Computed values

[DFT (PBE)] wurtzite indium antimonide, uniaxial ε_[11-20] = +3.6%, ε⊥ = 0: mean NN distance = 2.894 angstrom, shortest In–neighbor distance in the first coordination shell = 2.894 angstrom, d_max from In to its first coordination shell = 2.919 angstrom
[DFT (PBEsol)] tantalum germanide TaGe (No. 194): volume per atom = 21.5 Å³ per atom
[PBEsol+SOC] YSnSbTe4, nanosheet (remark: doubtful): E_vac − E_VBM = 5.75 eV
[LAK] Co2SiGe (No. 26), uniaxially strained by +1.6% along [100]: computed energy band gap = 0.00 eV
[HSE06@PBE] MoSSe (P-6m2): computed energy band gap = 1.19 eV [experimental value: MoSSe (P3m1): band gap = 1.96 eV (film, 1 layer, 13 K, scanning tunnelling spectroscopy)]
[PBE+D3(BJ)] SnOS (No. 129): electronic density of states near the Fermi level (within about 0.2 eV) = 0.435 states/eV per atom
[MACE-MPA-0+D3(BJ) (machine-learned potential)] niobium pentoxide (Nb2O5) (No. 139): volume per atom = 19.3 Å³ per atom [experimental value: Nb2O5 (C2/c): volume = 11.91 Å³/atom (diffraction)]
[DFT (PBE)] titanium (Ti) (No. 225): electronic density of states near the Fermi level (within about 0.4 eV) = 1.695 states/eV per atom
[DFT (r2SCAN)] AuReO4 (I41/a) (remark: doubtful: it relaxed to a cell whose proportions differ from the given one's by over 8%): ΔHf = -1.11 eV per atom
[DFT (PBE)] γ-tellurium dioxide, under biaxial strain of +2% in the (100) plane: orientationally averaged effective hole mass (harmonic average) = 3.362 m_e, strain energy = 1.130 meV per atom, average in-plane normal stress (+ tensile, − compressive) = 0.756 GPa
[DFT (PBEsol)] Y2Sc3N5 (I4/mmm): a-axis lattice constant = 3.295 angstrom, unit-cell edge length c = 23.09 angstrom, crystal density = 5.072 g/cc, mean NN distance = 2.238 angstrom
[HSEsol] GeSb2SeTe3 (No. 160): computed energy band gap = 0.30 eV
[DFT (PBEsol)] Fe3CoPtNi intermetallic (No. 99), under biaxial strain of -0.5% in the (001) plane: electronic density of states near the Fermi level (within about 0.2 eV) = 0.971 states/eV per atom, near-EF spin polarization = -62.78 %, maximum spin magnetic moment on a single atom = 2.740 Bohr magnetons, strain energy = 0.385 meV per atom, average in-plane normal stress (+ tensile, − compressive) = -0.817 GPa
[PW91] cubic perovskite MoPbO3 (No. 221): volume per atom = 13.1 Å³ per atom
[GFN1-xTB (tight binding)] yttrium indium gallium nitride YInGa4N6 (No. 8) (remark: without LO-TO splitting): top zone-centre optical mode = 591 1/cm
[MACE-MPA-0 (machine-learned potential)] potassium lanthanum tin oxide KLaSn2O6 (No. 123), under biaxial strain of -1.6% in the (100) plane: strain energy = 7.420 meV per atom, average in-plane normal stress (+ tensile, − compressive) = -5.592 GPa
[SevenNet-0 (machine-learned potential)] Fe13Co3 intermetallic (No. 123), under biaxial strain of +3% in the (001) plane: strain energy = 9.192 meV per atom, average in-plane normal stress (+ tensile, − compressive) = 4.961 GPa
[DFT (PBEsol)] W3Mo2 intermetallic (No. 12): a-axis lattice constant = 9.952 angstrom, length of lattice vector b = 3.144 angstrom, unit-cell edge length c = 7.037 angstrom, crystal density = 15.86 g/cc, mean NN distance = 2.722 angstrom, angle β between the conventional lattice vectors a and c = 135.0 degrees
[DFT (r2SCAN)] fcc copper: volume per atom = 11.5 Å³ per atom [experimental value: volume = 11.81 Å³/atom (diffraction)]
[DFT (r2SCAN)] scandium indium gallium oxide Sc2InGaO6 (No. 146), uniaxially strained by -1.5% along [1-100]: lowest zone-center optical phonon frequency (negative if imaginary) = 154.5 1/cm, relative permittivity εr (electronic contribution, averaged over directions) = 4.311, directionally averaged long-wavelength refractive index = 2.076
[LAK] TaZnNdSrO6 (No. 216) (remark: not the ground state): maximum spin magnetic moment on a single atom = 2.953 Bohr magnetons
[DFT-LDA] magnesium cadmium mercury selenide Mg2CdHg2Se5 (No. 119), with the lattice vectors of Mg2CdHg2S5: electron band mass = 0.08 m_e
[DFT (r2SCAN)] tungsten molybdenum oxide W2MoO9 (No. 123), at 4 GPa: relative volume change = -1.555 %
[PET-OMat-S (machine-learned potential)] VCo2NiSi2 (P21/m), -1% uniaxial strain along [001]: volume per atom = 11.5 Å³ per atom